Simulation summary

LiZnBiF6 (space group P3) by SevenNet-0 (machine-learned potential) (remark: without LO-TO splitting) -> ω_max(Γ) 416 cm-1
HgGa4Bi4Te (space group R3m, #160) by GGA-PBEsol -> ΔEf 0.01 eV per atom
Ta2O5 (space group Cmmm) by PET-OMat-S (machine-learned potential) -> V/N 14.1 A^3/atom; vs experiment: Ta2O5 (Pmmm): volume 12.73 Å³/atom (diffraction)
AlSb (space group F-43m), -1% uniaxial strain along [110] by RS-DDH -> theoretical E_gap 1.56 eV; vs experiment: unstrained AlSb (zincblende, F-43m): band gap 1.63 eV